Simulation summary

crystal; space group; theory; mean atomic volume [Å3/atom]; experiment
Ba6RhN2Cl3; C2/m; r2SCAN+rVV10; 28.8; -
Ta2Nb10Sn3As; Pmmm; r2SCAN meta-GGA; 18.2; -
Sc5MgAs6; C2/m; r2SCAN meta-GGA; 20.6; -
ZrCo2; P63/mmc; r2SCAN meta-GGA; 14.0; ZrCo2 (Fd-3m): volume 13.89 Å³/atom (diffraction)
NaY(CN2)2; Pbcn; r2SCAN meta-GGA; 14.3; -
Cs2TlAlAs2; Ibam; r2SCAN+rVV10; 32.9; -
YMgGa4; P-6m2; r2SCAN meta-GGA; 19.0; -
Rb2CuAlP2; Ibam; r2SCAN+rVV10; 23.0; -